With r2SCAN, we obtain for Zn2Ge3O8 (space group Pmn21) a calculated Eg of 2.5 eV.
Calculations on BaPt2Sn (space group P63/mmc) with r2SCAN yield a calculated Eg of 0.0 eV.
Calculations on C7 Ge1 Si6 (space group No. 146) with HSE06 yield a calculated Eg of 2.3 eV.
With HSE06, we obtain for N4 O3 Si3 Y2 (space group No. 4) a calculated Eg of 4.6 eV.
Calculations on C9 Rb1 Ta9 (space group No. 123) with r2SCAN yield a calculated Eg of 0.0 eV.
Calculations on Cu1 Ga1 O8 Rb1 Sb2 (space group No. 84) with HSE06 yield a calculated Eg of 2.9 eV.
With HSE06, we obtain for Dy4 Ga3 In1 O12 (space group No. 206) (remark: 4f levels left out) a calculated Eg of 4.7 eV.
With HSE06, we obtain for YGaF6 (space group R-3) a calculated Eg of 9.2 eV.
Calculations on As3 Cd1 Ga3 Se2 Zn1 (space group No. 5) with r2SCAN+rVV10 yield a calculated Eg of 1.0 eV.
With HSE06+D3, we obtain for Cl1 I1 Sn1 (space group No. 62) a calculated Eg of 3.0 eV.
Calculations on CuHf2N3 (space group R-3m) with HSE06 yield a calculated Eg of 2.4 eV.
Calculations on Ba2 O8 Pt3 (space group No. 166) with r2SCAN yield a calculated Eg of 0.6 eV.
Calculations on scheelite yttrium lithium fluoride with rVV10 yield a calculated Eg of 7.6 eV. In the lab, it shows a band gap of 10.5 eV.
With G0W0 with spin-orbit coupling, we obtain for KMgBi (space group P4/nmm) a calculated Eg of 0.9 eV. Experiment gives it a band gap of 0.02 eV (single crystal, 5.2 K, scanning tunnelling spectroscopy).
Calculations on Ga18 Mg11 S36 (space group No. 1) with HSE06 yield a calculated Eg of 3.5 eV.
Calculations on K2 Nb1 O6 Ta1 (space group No. 38) with HSE06 yield a calculated Eg of 3.5 eV. Measurements on KTa0.5Nb0.5O3 (alloy) find a band gap of 3.6 eV.
With r2SCAN, we obtain for Ba1 Bi1 Tc3 Zr4 (space group No. 129) a calculated Eg of 0.0 eV.
With DD-r2SCANH with spin-orbit coupling, we obtain for Li2MgZnP2 (space group I-42d) a calculated Eg of 2.3 eV.
Calculations on Ca2 Mo1 O12 P2 Th1 (space group No. 141) with HSE06 yield a calculated Eg of 5.6 eV.
Calculations on B2 Ba3 O12 Ti3 (space group No. 189) with HSE06 yield a calculated Eg of 3.8 eV.
With r2SCANh, we obtain for Be1 Sb2 Sr2 (space group No. 132) a calculated Eg of 0.6 eV.
Calculations on orthorhombic SiSe2 (space group Ibam) with r2SCAN+rVV10 yield a calculated Eg of 2.0 eV. Measurements on SiSe2 (phase not stated) find a band gap of 2.4 eV.
With HSE06, we obtain for Al3 C3 Sc1 (space group No. 160) a calculated Eg of 1.3 eV.
With G0W0 with spin-orbit coupling, we obtain for As4 In12 Mg5 P20 Si5 Tl2 (space group No. 121) a calculated Eg of 1.4 eV.
With HSE06, we obtain for Al2 Be1 Mg1 N6 Si2 (space group No. 7) a calculated Eg of 6.1 eV.
With HSE06, we obtain for Pr2PdO4 (space group I4/mmm) (remark: 4f levels left out) a calculated Eg of 0.6 eV.
Calculations on ilmenite lithium niobate with HSE06 yield a calculated Eg of 5.6 eV. When LiNbO3 (R3c) is measured, the optical gap is 3.85 eV (optical absorption).
Calculations on MnFeSi2Te2 (space group C2/m) with r2SCAN yield a calculated Eg of 0.0 eV.
With r2SCAN, we obtain for Ru1 Sb1 Sr1 Ti2 (space group No. 129) a calculated Eg of 0.0 eV.
Calculations on Ca1 F6 Pd1 (space group No. 148) with HSE06 yield a calculated Eg of 4.5 eV.
With HSE06+D3, we obtain for Cs3CaMgZnAs3 (space group Aem2) a calculated Eg of 1.7 eV.
With HSE06, we obtain for Cs3Ga2Mo3Te7 (space group C2/m) a calculated Eg of 0.0 eV.